{"formula": "CsRbPtI6", "sg": "F-43m", "xc": "DFT-PBEsol", "remark": "without LO-TO splitting", "highest Γ-point phonon frequency [1/cm]": 183}
{"formula": "AgAuS", "sg": "Cmcm", "xc": "MACE-MPA-0+D3(BJ) (machine-learned potential)", "remark": "without LO-TO splitting", "highest Γ-point phonon frequency [1/cm]": 284}
{"formula": "MgLaScO4", "sg": "I4mm", "xc": "MACE-MPA-0 (machine-learned potential)", "remark": "without LO-TO splitting", "highest Γ-point phonon frequency [1/cm]": 753}
{"formula": "cuprite (cuprous oxide)", "case": "uniaxial strain ∥ [111]: +1.5%", "measured": "unstrained Cu2O (cuprite, Pn-3m): highest zone-centre phonon = 605 cm⁻¹ (single crystal, infrared reflectance with Kramers-Kronig transformation)", "xc": "DFT-PBEsol", "remark": "without LO-TO splitting", "highest Γ-point phonon frequency [1/cm]": 658}